Calculated properties

DFT (r2SCAN) predicts that rs-AlN with 12.5 cation% Ca and 12.5 cation% Hf (stress-free, one quasi-random Al36Ca6Hf6N48 cell) (remark: not checked against measurements) has an a-axis length of 4.247 Å.

DFT (PBEsol) gives polar orthorhombic (Pca21) HfO2 with Y on 12.5% of the cation sites and compensating vacancies on 3.12% of the O sites ((111) film at 0% biaxial strain, one quasi-random Hf28Y4O62 cell) (remark: not checked against measurements) an a-axis length of 5.231 Å, a cell length b of 5.064 Å and a c-axis lattice parameter of 5.111 Å.

DFT (r2SCAN) gives wurtzite AlN with Mg on 25% of the cation sites and Ti on 25% of the cation sites (stress-free, one quasi-random Al24Mg12Ti12N48 cell) (remark: not checked against measurements) an a-axis length of 3.233 Å and a c-axis lattice parameter of 5.026 Å.

DFT (PBEsol) predicts that layered hexagonal (held flat) AlN with Y on 16.7% of the cation sites, with the dopants filling adjacent basal planes in turn (stress-free, Al40Y8N48 cell) (remark: not checked against measurements) has an a-axis length of 3.459 Å and a c-axis lattice parameter of 4.268 Å.

r2SCAN+rVV10 predicts that Mg-Hf co-doped h-BN-like AlN (4.17% Mg, 4.17% Hf of cation sites), constrained to be planar (stress-free, one quasi-random Al44Mg2Hf2N48 cell) (remark: not checked against measurements) has an a-axis length of 3.320 Å and a c-axis lattice parameter of 4.171 Å.

hybrid DFT (HSE06) predicts that wurtzite Zn0.67Mg0.33O doped with Li on 4.17% of cation sites and charge-compensated by vacancies on 2.08% of the O sites (stress-free, one quasi-random Zn30Mg16Li2O47 cell) (remark: not checked against measurements) has an a-axis length of 3.263 Å and a c-axis lattice parameter of 5.174 Å.

r2SCAN+rVV10 predicts that rs-AlN with 8.33 cation% In (stress-free, one quasi-random Al44In4N48 cell) (remark: not checked against measurements) has an a-axis length of 4.100 Å.

r2SCAN+rVV10 predicts that layered hexagonal (held flat) GaN with Zn on 8.33% of the cation sites and Hf on 8.33% of the cation sites (stress-free, one quasi-random Ga40Zn4Hf4N48 cell) (remark: not checked against measurements) has an a-axis length of 3.343 Å and a c-axis lattice parameter of 4.709 Å.

r2SCAN+rVV10 gives TiO2 (structure type: anatase) ((001) film strained 50% of the way to the lattice of LaNiO3, space group I41/amd, the ideal anatase cell's axes a ≤ b) (remark: not checked against measurements) a unit-cell dimension a of 3.790 Å, a unit-cell dimension b of 3.790 Å, a c-axis lattice constant of 9.472 Å and a V_cell/Z of 34.02 Å³.

DFT (r2SCAN) predicts that 6R-CaGe2 in R-3m has an a-axis length of the hexagonal cell of 3.999 Å and a c_hex of 30.403 Å.

DFT (PBEsol) gives rs-Ga0.75Sc0.25N with 16.7 cation% In (stress-free, one quasi-random Ga28Sc12In8N48 cell) (remark: not checked against measurements) an a-axis length of 4.371 Å.

DFT-LDA gives a rutile TiO2/GeO2 (101) superlattice (2 and 1 cation planes in turn, stress-free, space group P21/c, the ideal rutile cell's axes) (remark: not checked against measurements) a unit-cell dimension a of 4.491 Å, a unit-cell dimension b of 4.484 Å, a c-axis lattice constant of 2.922 Å, a V_cell/Z of 29.42 Å³ and a maximum absolute deviation of the lattice angles α, β, γ from 90° of 0.2 degrees.

DFT (PBEsol) gives layered hexagonal AlN (layers constrained to be planar) co-doped with 4.17% Mg on the cation sublattice and 4.17% O on the anion sublattice (stress-free, one quasi-random Al46Mg2N46O2 cell) (remark: not checked against measurements) an a-axis length of 3.308 Å and a c-axis lattice parameter of 4.154 Å.

DFT (PBEsol) predicts that perovskite SrHfO3 with 1 Mg for Hf and 2 Ta for Hf in 8 formula units (lowest arrangement found, stress-free, space group P-1, pseudocubic axes a ≤ b ≤ c) (remark: not checked against measurements) has a unit-cell dimension a of 4.037 Å, a unit-cell dimension b of 4.039 Å, a c-axis lattice constant of 4.047 Å, a V_cell/Z of 65.98 Å³, an average cation–anion–cation bond angle between linked octahedra of 158.6 degrees and a maximum absolute deviation of the lattice angles α, β, γ from 90° of 0.2 degrees.

r2SCAN+rVV10 gives rs-Al0.75Sc0.25N with 2.08 cation% Lu (stress-free, one quasi-random Al35Sc12LuN48 cell) (remark: not checked against measurements) an a-axis length of 4.188 Å.

DFT-LDA predicts that cation–anion codoped Pca2₁ ZrO2 (Y on 6.25% of cation sites, F on 3.12% of anion sites) (stress-free, one quasi-random Zr30Y2O62F2 cell) (remark: not checked against measurements) has an a-axis length of 5.228 Å, a cell length b of 5.032 Å and a c-axis lattice parameter of 5.055 Å.

DFT (PBEsol) gives beta-Si3N4 in P63/m a unit cell dimension a of 7.626 Å and a c-axis lattice parameter of 2.911 Å. When it is measured, a = 7.608, c = 2.911 Å (β).

DFT (r2SCAN) predicts that Au2TiAl in Fm-3m, #225 (remark: the lattice has imaginary phonons at 295 K in one or more functionals) has a unit cell dimension a of 6.412 Å.

DFT-LDA gives wurtzite Ga0.75Sc0.25N with Gd on 8.33% of the cation sites (stress-free, one quasi-random Ga32Sc12Gd4N48 cell) (remark: not checked against measurements) an a-axis length of 3.300 Å and a c-axis lattice parameter of 5.161 Å.

r2SCAN+rVV10 gives rs-AlN with 16.7 cation% B (stress-free, one quasi-random Al40B8N48 cell) (remark: not checked against measurements) an a-axis length of 4.041 Å.

r2SCAN+rVV10 predicts that Li/Si co-substituted wurtzite GaN with cation-site fractions of 12.5% Li and 25% Si (stress-free, one quasi-random Ga30Si12Li6N48 cell) (remark: not checked against measurements) has an a-axis length of 3.115 Å and a c-axis lattice parameter of 5.069 Å.

DFT (r2SCAN) gives layered hexagonal (held flat) AlN with Li on 4.17% of the cation sites and V on 4.17% of the cation sites (stress-free, one quasi-random Al44Li2V2N48 cell) (remark: not checked against measurements) an a-axis length of 3.296 Å and a c-axis lattice parameter of 4.155 Å.

DFT (PBEsol) predicts that B2 NiAl has a unit cell dimension a of 2.8621 Å. When it is measured, a = 2.887 Å (298 K).

r2SCAN+rVV10 predicts that a rutile TiO2 supercell (8 formula units) containing 1 oxygen vacancy and 2 Ga substituting for Ti (lowest arrangement found, stress-free, space group P1, the ideal rutile cell's axes a ≤ b) (remark: not checked against measurements) has a unit-cell dimension a of 4.581 Å, a unit-cell dimension b of 4.581 Å, a c-axis lattice constant of 2.974 Å, a V_cell/Z of 31.19 Å³ and a maximum absolute deviation of the lattice angles α, β, γ from 90° of 1.8 degrees.

hybrid DFT (HSE06) gives polar orthorhombic (Pca21) ZrO2 with La on 6.25% of the cation sites, Gd on 6.25% of the cation sites and compensating vacancies on 3.12% of the O sites (stress-free, one quasi-random Zr28La2Gd2O62 cell) (remark: not checked against measurements; the polar phase is strongly distorted) an a-axis length of 5.270 Å, a cell length b of 5.130 Å and a c-axis lattice parameter of 5.168 Å.

DFT-LDA gives polar o-phase (Pca21) Hf0.5Zr0.5O2 containing uncompensated O vacancies at a site concentration of 3.12% ((001) film at +2% biaxial strain, one quasi-random Hf16Zr16O62 cell) (remark: not checked against measurements) an a-axis length of 5.299 Å, a cell length b of 5.098 Å and a c-axis lattice parameter of 4.922 Å.

r2SCAN+rVV10 predicts that O-substituted zinc blende Al0.67Sc0.33N, 6.25% on anion sites, with 2.08% of cation sites vacant to compensate (stress-free, one quasi-random Al31Sc16N45O3 cell) (remark: not checked against measurements) has an a-axis length of 4.528 Å.

DFT (PBEsol) gives wurtzite Zn0.67Mg0.33O:Hf with 4.17% cation-site substitution and 4.17% of cation sites vacant for charge compensation (stress-free, one quasi-random Zn28Mg16Hf2O48 cell) (remark: not checked against measurements) an a-axis length of 3.295 Å and a c-axis lattice parameter of 5.023 Å.

DFT (PBEsol) predicts that wurtzite Al0.75Sc0.25N:Zr with 6.25% cation-site substitution and 2.08% of cation sites vacant for charge compensation ((0001) film at 0% biaxial strain, one quasi-random Al32Sc12Zr3N48 cell) (remark: not checked against measurements) has an a-axis length of 3.284 Å and a c-axis lattice parameter of 4.908 Å.

DFT (r2SCAN) gives YIr2Si2 in I4/mmm, #139 a unit cell dimension a of 4.063 Å and a c-axis lattice parameter of 9.930 Å. Experimentally, it has a = 4.048 Å (ThCr2Si2-type (low-temperature polymorph), 300 K, powder XRD).

DFT (r2SCAN) gives Lu-doped wurtzite Al0.83Sc0.17N with Lu on 8.33% of cation sites (stress-free, one quasi-random Al36Sc8Lu4N48 cell) (remark: not checked against measurements) an a-axis length of 3.239 Å and a c-axis lattice parameter of 5.034 Å.

r2SCAN+rVV10 gives polar orthorhombic (Pca21) ZrO2 ((111) film at -2% biaxial strain) (remark: not checked against measurements) an a-axis length of 5.223 Å, a cell length b of 5.026 Å and a c-axis lattice parameter of 5.050 Å.